Crystal, Symmetry, Case, experiment, Functional, Result
Si₃CGe₂, Cm, "B_{C} center (site 1 of 2), substituted fraction x = 1/6", -, DFT (PBEsol), "unit-cell parameter a 12.22 Å; lattice parameter b 3.582 Å; c lattice constant 10.39 Å; ⟨d_NN⟩ (dopant site, 4-fold coordination) 2.067 Å; volume change per atom 0.670 %"
tungsten vanadium sulfide (WVS₄), P-6m2, "Br_{S} center (next to 3 V), with 25% bromine", -, PBE+D3(BJ), "unit-cell parameter a 3.176 Å; c lattice constant 12.25 Å; ⟨d_NN⟩ (dopant site, 3-fold coordination) 2.507 Å; volume change per atom 5.344 %"
Zr2AlN, P63/mmc, "Hf substituting for Zr, 6.25% Hf", -, DFT (PBEsol), "unit-cell parameter a 3.218 Å; c lattice constant 14.31 Å; ⟨d_NN⟩ (dopant site, 3-fold coordination) 2.207 Å; volume change per atom -0.372 %"
TaMoSe4, Cm, -, -, PBE+D3(BJ), unit-cell parameter a 12.54 Å; lattice parameter b 3.358 Å; c lattice constant 5.825 Å; mass density 8.123 g/cc; ⟨d_NN⟩ 2.550 Å; β (conventional cell) 98.76 deg
HfZrCu2Si4, P4mm, -, -, DFT (PBE), unit-cell parameter a 3.700 Å; c lattice constant 9.036 Å
Y₂Bi₂Se₃Te₃, Cm, -, -, PBE+D3(BJ), unit-cell parameter a 19.97 Å; lattice parameter b 4.212 Å; c lattice constant 7.285 Å; mass density 6.638 g/cc; ⟨d_NN⟩ 2.923 Å; β (conventional cell) 97.00 deg
Mn-Fe-Ni compound Mn₂Fe₃Ni₇, Fmmm, "Ag_{Ni} center (next to 4 Fe, 4 Mn and 4 Ni), with 14.3% silver", -, DFT (r2SCAN), "unit-cell parameter a 5.253 Å; lattice parameter b 6.953 Å; c lattice constant 15.93 Å; ⟨d_NN⟩ (dopant site, 12-fold coordination) 2.645 Å; volume change per atom 5.429 %"
Al₂CO, P-6m2, "Sn_{Al} center (next to 3 C and 2 O), substituted fraction x = 1/16", -, DFT (PBEsol), "unit-cell parameter a 3.519 Å; c lattice constant 4.162 Å; ⟨d_NN⟩ (dopant site, 5-fold coordination) 2.168 Å; volume change per atom 5.927 %"
Pb₆Sn₂Se₃Te₅, Amm2, -, -, DFT (PBEsol), unit-cell parameter a 4.442 Å; lattice parameter b 8.882 Å; c lattice constant 25.10 Å; mass density 7.900 g/cc; ⟨d_NN⟩ 3.076 Å; average distance from Sn to its 6 nearest neighbors 3.128 Å
GeSi₂, Cm, -, -, DFT (PBE), unit-cell parameter a 20.41 Å; lattice parameter b 3.931 Å; c lattice constant 6.803 Å; β (conventional cell) 109.5 deg
rock-salt AgCl, Fm-3m, -, "a = 5.54 Å, density = 5.56 g/cm³ (cerargyrite, given as specific gravity)", DFT (PBEsol), unit-cell parameter a 5.444 Å; mass density 5.899 g/cc; ⟨d_NN⟩ 2.722 Å; average distance from Ag to its 6 nearest neighbors 2.722 Å
spinel CdIn₂O₄, Fd-3m, "Pb_{In} center, substituted fraction x = 1/8", -, DFT (PBE), "unit-cell parameter a 9.395 Å; ⟨d_NN⟩ (dopant site, 6-fold coordination) 2.294 Å; volume change per atom 2.045 %"
MoVS2Se2, P-6m2, -, -, PBE+D3(BJ), unit-cell parameter a 3.218 Å; c lattice constant 11.99 Å
strontium nickel germanide (SrNi₂Ge₂), I4/mmm, -, "a = 4.16, c = 10.187 Å (ThCr2Si2-type body-centered tetragonal, X-ray powder diffraction)", DFT (PBEsol), unit-cell parameter a 4.130 Å; c lattice constant 10.18 Å; mass density 6.699 g/cc; ⟨d_NN⟩ 2.531 Å; shortest nearest-neighbor distance 2.353 Å
Pd3Li3Al2, Pmm2, "Ag substituting for Pd (site 1 of 2), 1 in 12", -, DFT (PBE), "unit-cell parameter a 4.295 Å; lattice parameter b 5.685 Å; c lattice constant 4.752 Å; ⟨d_NN⟩ (dopant site, 12-fold coordination) 2.765 Å; volume change per atom 0.932 %"
Sr-Ga compound SrGa₂, P6/mmm, "Ba_{Sr} center, substituted fraction x = 1/8", -, DFT (r2SCAN), "unit-cell parameter a 4.316 Å; c lattice constant 4.861 Å; ⟨d_NN⟩ (dopant site, 12-fold coordination) 3.508 Å; volume change per atom 1.702 %"
niobium molybdenum sulfide (NbMo₃S₈), Imm2, -, -, PBE+D3(BJ), unit-cell parameter a 3.192 Å; lattice parameter b 23.85 Å; c lattice constant 5.531 Å
In₃GaTe₂Se₂, P3m1, -, -, PBE+D3(BJ), unit-cell parameter a 4.117 Å; c lattice constant 16.75 Å
rock-salt LiCl, -, -, "a = 5.14 Å (cubic, 298 K, asymmetric X-ray film method), density = 2.07 g/cm³ (cubic, 298 K)", DFT (PBEsol), unit-cell parameter a 5.073 Å; mass density 2.157 g/cc; ⟨d_NN⟩ 2.536 Å; shortest nearest-neighbor distance 2.536 Å
potassium lithium tantalum oxide (KLiTa₂O₆), R3, "W_{Ta} center (site 2 of 2), substituted fraction x = 1/8", -, DFT (PBE), "unit-cell parameter a 5.619 Å; c lattice constant 14.02 Å; ⟨d_NN⟩ (dopant site, 6-fold coordination) 1.967 Å; volume change per atom -0.999 %"
Au2P3, C2/m, -, "a = 5.863, b = 14.439, c = 4.674 Å (X-ray diffraction, on the paper's own axes)", DFT (PBEsol), unit-cell parameter a 5.827 Å; lattice parameter b 14.47 Å; c lattice constant 4.664 Å
BSb, -, 2D form, -, DFT (PBE), unit-cell parameter a 3.738 Å; vertical distance between the top and bottom atoms 0.000 Å
palladium nitride (Pd₄N), Pm-3m, -, -, DFT (PBE), unit-cell parameter a 4.123 Å; mass density 10.42 g/cc; ⟨d_NN⟩ 2.232 Å; average distance from Pd to its 2 nearest neighbors 2.275 Å
ordered Hf₀.₂₅Zr₀.₇₅O₂, Pmm2, -, -, DFT (LDA), unit-cell parameter a 3.553 Å; lattice parameter b 7.106 Å; c lattice constant 5.105 Å
antiperovskite Na₃OBr, -, "S_{Br} center, substituted fraction x = 1/8", -, DFT (PBE), "unit-cell parameter a 4.597 Å; ⟨d_NN⟩ (dopant site, 12-fold coordination) 3.127 Å; volume change per atom -0.869 %"
strontium calcium titanium oxide (SrCaTi₂O₆), I-42m, -, -, DFT (PBEsol), unit-cell parameter a 5.413 Å; c lattice constant 7.814 Å
ordered Ga₀.₇₅Al₀.₂₅N, Cm, "Fe_{Ga} center (site 1 of 3), substituted fraction x = 1/12", -, DFT (PBEsol), "unit-cell parameter a 11.66 Å; lattice parameter b 3.166 Å; c lattice constant 5.480 Å; ⟨d_NN⟩ (dopant site, 4-fold coordination) 1.952 Å; volume change per atom 0.104 %"
In2Ga4P3Sb3, Pmm2, "Mg substituting for Ga (next to 4 Sb), 1 in 8", -, DFT (PBEsol), "unit-cell parameter a 4.042 Å; lattice parameter b 13.01 Å; c lattice constant 5.871 Å; ⟨d_NN⟩ (dopant site, 4-fold coordination) 2.714 Å; volume change per atom -0.022 %"
copper indium aluminum sulfide (Cu₂InAlS₄), I-4, "Zn_{Cu} center (site 1 of 2), substituted fraction x = 1/8", -, DFT (PBE), "unit-cell parameter a 5.493 Å; c lattice constant 10.97 Å; ⟨d_NN⟩ (dopant site, 4-fold coordination) 2.369 Å; volume change per atom 1.851 %"
Zn2SnGeO6, R3, "N substituting for O (4-fold site), 1 in 24", -, DFT (PBE), "unit-cell parameter a 5.220 Å; c lattice constant 13.79 Å; ⟨d_NN⟩ (dopant site, 4-fold coordination) 2.121 Å; volume change per atom 0.440 %"
ytterbium bismuth antimonide (YbBiSb), Amm2, -, -, DFT (PBE), unit-cell parameter a 4.547 Å; lattice parameter b 4.562 Å; c lattice constant 16.68 Å; mass density 9.669 g/cc; ⟨d_NN⟩ 3.219 Å; shortest nearest-neighbor distance 3.163 Å
SnGeSi₄N₈, Pm, -, -, DFT (PBE), unit-cell parameter a 7.946 Å; lattice parameter b 3.039 Å; c lattice constant 7.974 Å